With LDA, we obtain for B2 NiAl (Pm-3m) an average volume per atom of 11.3 Å3/atom. As measured, it has a volume of 11.96 Å³/atom (diffraction).

With MACE-MPA-0 (machine-learned potential), we obtain for ordered Sn0.5Si0.5O2 (No. 7) (+2% biaxial strain parallel to (001), zero out-of-plane strain) a strain energy Es of 3.336 meV/atom and an average in-plane normal stress (+ tensile, − compressive) of 1.540 GPa.

Calculations on TaMo3S6Se2 (No. 6) (-2% isotropic strain within the (001) plane) with GFN1-xTB (tight binding) yield an average volume per atom of 17.3 Å3/atom.

With LDA, we obtain for Ga3B3N5As (No. 156) (-0.8% isotropic strain within the (0001) plane) (remark: doubtful) a DOS near EF (about ±0.4 eV) of 0.114 states/eV per atom.

Calculations on trigonal selenium (-2.4% isotropic strain within the (0001) plane) with PBE+D3(BJ) yield a length of lattice vector a of 3.964 Å, a unit cell dimension c of 5.204 Å, a density of 5.556 g/cm³, an average nearest-neighbor distance of 2.457 Å, a minimum first-shell distance around Se of 2.457 Å and a longest center-to-vertex distance in the Se coordination polyhedron of 2.457 Å. As measured, unstrained Se (α, blue, hexagonal, P3121) has a density of 4.79 g/cm³ (293 K). As measured, unstrained Se (γ, P3121) has a = 4.36, c = 4.96 Å.

With PBE, we obtain for Ba2Au3Sb3O8 (No. 155) a length of lattice vector a of 9.069 Å, a unit cell dimension c of 11.22 Å, a density of 8.468 g/cm³, an average nearest-neighbor distance of 2.280 Å and a longest center-to-vertex distance in the Sb coordination polyhedron of 2.294 Å.

Calculations on cubic lead titanate with rev-vdW-DF2 (remark: doubtful) yield a me* of 0.65 m_e.

Calculations on Ga2B2N3As (No. 25) with rev-vdW-DF2 yield a directionally averaged hole effective mass (harmonic mean) of 1.190 m_e.

With PBE, we obtain for LiCaGaAs2 (P3m1) (-3.6% biaxial strain in the (0001) plane, other dimensions held) (remark: without LO-TO splitting) an ω_max(Γ) of 408 cm^-1.

Calculations on MgCd2Se3 (P21) (-1% uniaxial strain along [010]) with PBEsol (remark: doubtful: it relaxed to a cell whose proportions differ from the given one's by over 8%) yield an average volume per atom of 27.4 Å3/atom.

With PBE, we obtain for CdZnSe2 (P3m1) a computed bandgap energy of 0.78 eV. As measured, CdZnSe2 (alloy, F-43m) has a band gap of 2.1 eV (experimental value quoted from Adachi's 2009 compilation).

With r2SCAN+rVV10, we obtain for alpha-quartz-type gallium arsenate an average volume per atom of 13.3 Å3/atom. As measured, it has a volume of 13.63 Å³/atom (293 K, diffraction).

With r²SCAN, we obtain for AgCu3O2 (No. 64) (+2% isotropic strain within the (001) plane) a computed Eg^dir of 0.762 eV.

Calculations on wurtzite MgTe (P63mc) with HSE06@PBE yield a computed bandgap energy of 3.13 eV. In the lab, MgTe (P63mc) shows a band gap of 3.49 eV (β, wurtzite, direct).

With HSE06@PBE, we obtain for Na2WSe4 (Fd-3m) a computed Eg^dir of 2.113 eV.

With PET-MAD-S 1.6 (machine-learned potential), we obtain for HfTiBN (No. 160) (+1% isotropic strain within the (0001) plane) an average volume per atom of 11.8 Å3/atom.

Calculations on CuAu-ordered GaP0.5As0.5 (-1% isotropic strain within the (001) plane) with PBEsol (remark: without LO-TO splitting) yield an ω_max(Γ) of 348 cm^-1.

With PBE, we obtain for ordered Ge0.5Si0.5O2 (No. 65) (+1.5% [100] uniaxial strain) a strain energy Es of 2.499 meV/atom and an axial stress under uniaxial loading (tensile positive) of 6.190 GPa.

Calculations on SnGe2SiO8 (No. 2) (+2% isotropic strain within the (001) plane) with rigid-ion Morse (force field) yield a strain energy Es of 10.88 meV/atom and an average in-plane normal stress (+ tensile, − compressive) of 8.528 GPa.

With revPBE+D3(BJ), we obtain for In4SeS3 (P3m1) a directionally averaged hole effective mass (harmonic mean) of 0.237 m_e.

Calculations on CuZr (Cm) (+2.4% biaxial strain in the (100) plane) with PBEsol yield a longest center-to-vertex distance in the Cu coordination polyhedron of 3.151 Å and an out-of-plane strain ε⊥ for the (100) orientation of -3.441 %.

Calculations on ScGe2SbTe5 (No. 156) (+2.4% isotropic strain within the (0001) plane) with rev-vdW-DF2 yield a me* of 0.48 m_e.

With PBE+D3(BJ), we obtain for Ga2SeS (P63mc) (+1.5% biaxial strain in the (0001) plane) a me* of 0.14 m_e.

With RPBE, we obtain for TiTaNbCo9 (No. 99) a DOS near EF (about ±0.4 eV) of 1.072 states/eV per atom.